Simulation summary

We ran MACE-MPA-0 (machine-learned potential) on cubic Co3InN [Pm-3m] and found that its volume per atom is 11.3 Å³/atom. We ran HISS on Ge5Si2C [P3m1] (-0.75% uniaxial strain along [11-20]) and found that its volume per atom is 18.8 Å³/atom. We ran DFT (LDA) on Ga2TeS [P63mc] (at 1 GPa) and found that its volume per atom is 24.0 Å³/atom. We ran MS1 on rhombohedral ordered Mg0.5Cd0.5S0.5Te0.5 [R3m] and found that its volume per atom is 28.9 Å³/atom. We ran SOGGA11 on trigonal K2RhO2F [P-3m1] and found that its volume per atom is 15.6 Å³/atom. When tetragonal ordered Rb2Se0.5Te0.5 [P4/mmm] is calculated with DFT (r2SCAN), the volume per atom is 47.7 Å³/atom. We ran DFT (r2SCAN) on monoclinic ordered In0.5Ga0.5As0.25Sb0.25P0.5 [Pm] (2 GPa) and found that its volume per atom is 24.9 Å³/atom. When trigonal ordered ZnS0.5Te0.5 [P3m1] (+3% strain applied along the [0001] axis) is calculated with Stillinger-Weber (force field), the volume per atom is 24.7 Å³/atom. When tetragonal PdNiSn4 [P4/mmm] (6 GPa) is calculated with DFT (PBEsol), the volume per atom is 20.0 Å³/atom. When Sn4GeSeTe4 [R3m] is calculated with r²SCAN+rVV10, the volume per atom is 30.1 Å³/atom. When tetragonal PdAuZn [I4mm] is calculated with PET-OMAD-S (machine-learned potential), the volume per atom is 14.8 Å³/atom. We ran DFT (r2SCAN) on monoclinic BaCuBiSe3 [P21/m] and found that its volume per atom is 28.3 Å³/atom. When Rh3Ir [Pm-3m] (+1.5% uniaxial strain along [001]) is calculated with optB88-vdW, the volume per atom is 14.3 Å³/atom. When Zn2CdSe2Te [Cmc21] is calculated with DFT (r2SCAN), the volume per atom is 26.4 Å³/atom. We ran hybrid DFT (HSE06) on ScRhAu2 [P4/mmm] (-3% uniaxial strain along [110]) and found that its volume per atom is 16.4 Å³/atom. We ran SOGGA on tetragonal MoTaNbC3 [P4mm] and found that its volume per atom is 10.6 Å³/atom. When monoclinic ordered Si0.5Ge0.25Sn0.25 [Cm] is calculated with DFT (LDA), the volume per atom is 18.9 Å³/atom. When cubic MgLaCu2 [Fm-3m] (biaxially strained by +3.6% in the (111) plane) is calculated with optB88-vdW, the volume per atom is 20.5 Å³/atom. We ran hybrid DFT (HSE06) on Mo2Co [I4/mcm] and found that its volume per atom is 13.6 Å³/atom. When tetragonal InTi2Mo [P4/mmm] is calculated with WC, the volume per atom is 17.0 Å³/atom. We ran DFT (PBEsol) on trigonal Ga4NP2Sb [P3m1] (-1% strain applied along the [1-100] axis) and found that its volume per atom is 19.6 Å³/atom. We ran hybrid DFT (HSE06) on tetragonal InSb [P4/nmm] and found that its volume per atom is 29.0 Å³/atom. Experiment gives InSb (F-43m) a volume of 33.85 Å³/atom (diffraction). When orthorhombic ordered In0.5Ga0.5Sb0.5As0.5 [Pmc21] is calculated with DFT (r2SCAN), the volume per atom is 28.6 Å³/atom. We ran vdW-DF2 on rhombohedral Bi2O3 [R-3c] and found that its volume per atom is 17.8 Å³/atom. Experiment gives Bi2O3 (P-421c) a volume of 16.91 Å³/atom (diffraction).